Simulation summary

I₆LiNaO₁₆ (P4̄), ε_biax = +0.8% in the (100) plane
functional: DFT (PBE)
lattice constant c: 6.078 Å

Rh
functional: DFT (PBE)
volume: 14.0 Å³ per atom
expt.: volume = 13.75 Å³/atom (diffraction)

Cu3PS4 (Pmn21)
functional: DFT (PBEsol)
calculated smallest direct gap: 1.052 eV

Al₅GaP₆ (Cm)
functional: PBE0@PBE
calculated smallest direct gap: 3.340 eV

GeSe, sheet, +3% biaxial strain in its plane
functional: DFT (PBEsol)
mean distance to the nearest neighbour: 2.497 Å
height between the outermost atoms: 2.582 Å
shortest distance from Se to its first shell of neighbours: 2.497 Å
longest distance from Se to its first shell of neighbours: 2.684 Å

BP, sheet
functional: r2SCAN+D3(BJ)
mean in-plane Young's modulus of the sheet: 144.7 N/m

L12 NbRu₃, pressure: 7.5 GPa
functional: DFT-LDA
elastic constant C44: 207.5 GPa
Poisson's ratio (Hill average): 0.304
longitudinal speed of sound in a polycrystal: 6.852 km/s
transverse speed of sound in a polycrystal: 3.635 km/s
elastic Debye temperature: 504.2 K

Ga₂S₃Sb₂Te₃ (Cm)
functional: PBE+D3(BJ)
volume: 27.4 Å³ per atom

C₅Si₃W₂ (I4̄m2), (001)-plane biaxial strain: -3%, cell clamped out of plane
functional: r2SCAN meta-GGA
calculated band gap: 0.00 eV

ordered InTe₀.₅Se₀.₅ (P3m1)
functional: MACE-MPA-0+D3(BJ) (machine-learned potential)
volume: 32.5 Å³ per atom

LaScO3 (P63/mmc), +2% uniaxial strain along [0001]
functional: DFT (PBEsol)
lowest optical phonon at the zone centre (negative if imaginary): 75.54 cm⁻¹
mean electronic relative permittivity: 4.482

Ir
functional: WC
density of states within about 0.2 eV of the Fermi level: 0.896 states/eV per atom
mean Fermi velocity: 8.020 10⁵ m/s

CuK₅Sb₂ (R3̄m), ε_biax = +1.2% in the (0001) plane
functional: DFT (PBEsol)
remark: without LO-TO splitting
highest zone-center phonon: 245 cm⁻¹

Cs₂F₁₂MnNi₃ (R3̄m)
functional: PBE+U
volume: 15.8 Å³ per atom

Ba₂O₆PbZr (P4/mmm)
functional: DFT (PBEsol)
remark: without LO-TO splitting
highest zone-center phonon: 694 cm⁻¹

ordered Zr₀.₅Ti₀.₅N (P4/mmm)
functional: revPBE
density of states within about 0.2 eV of the Fermi level: 0.406 states/eV per atom
mean Fermi velocity: 7.467 10⁵ m/s

B2 AlCo, ε_biax = -0.5% in the (001) plane
functional: DFT (PBE)
density of states within about 0.2 eV of the Fermi level: 0.437 states/eV per atom
mean Fermi velocity: 3.147 10⁵ m/s
energy relative to the unstrained cell: 0.613 meV/atom
mean in-plane stress, positive in tension: -1.531 GPa

Cd₄Hg₂S₃Se₃ (P3m1)
functional: Stillinger-Weber (force field)
volume: 26.3 Å³ per atom

SnSSe (P-3m1), on the lattice of MoSSe
functional: rev-vdW-DF2
density of states at the Fermi level: 0.525 states/eV per atom
elastic constant C11: 94.87 GPa
elastic constant C12: 38.76 GPa
elastic constant C13: 70.94 GPa
elastic constant C33: 82.44 GPa
elastic constant C44: -18.06 GPa

anatase TiO2 (I41/amd), +2% uniaxial strain along [110], other dimensions held
functional: DFT (PBEsol)
energy relative to the unstrained cell: 4.108 meV/atom
uniaxial stress, positive in tension: 6.065 GPa

fluorite-type O₂Si
functional: DFT (PBEsol)
energy relative to the C2/c structure: 1067 meV/atom

body-centered tetragonal Sn (I4/mmm)
functional: DFT (PBEsol)
bulk modulus: 56 GPa
expt.: bulk modulus = 56.65 GPa (body-centered tetragonal, high-pressure phase, extrapolated to zero pressure, diamond anvil XRD)

CSi₆Sn₅ (Cm), ε_[100] = +1.2%, uniaxial
functional: PET-OMat-S (machine-learned potential)
volume: 22.3 Å³ per atom

SnGe4Si (P3m1), -0.75% biaxial strain in the (11-20) plane
functional: DFT (PBE)
remark: without LO-TO splitting
highest zone-center phonon: 371 cm⁻¹

BrPSbTl (R3m), ε_biax = +1.6% in the (0001) plane
functional: revPBE
density of states within about 0.2 eV of the Fermi level: 0.090 states/eV per atom

LiAgF3 (R3c)
functional: DFT (PBEsol)
calculated band gap: 0.00 eV

HfO₈Ti₂W (Cm), ε_[010] = +3%, uniaxial
functional: r2SCAN meta-GGA
longest distance from O to its first shell of neighbours: 2.272 Å
mean transverse strain: -0.746 %

SbI3 (R-3), on the lattice of AsI3
functional: r2SCAN+D3(BJ)
remark: doubtful
hole mass (harmonic mean over directions): 1.065 m_e

ordered SnS₁.₇₅Se₀.₂₅ (Pm), ε_[100] = -3%, uniaxial
functional: PBE+D3(BJ)
electron effective mass: 0.33 electron masses

NbSe₄Tl₃ (I4̄3m)
functional: DFT (PBEsol)
hole mass (harmonic mean over directions): 0.624 m_e

Rb2Sn2Cl3I3 (Pmmm)
functional: DFT (PBE)
calculated band gap: 0.17 eV

PdS₂Sn (Imma)
functional: DFT (PBEsol)
formation energy: -0.43 eV per atom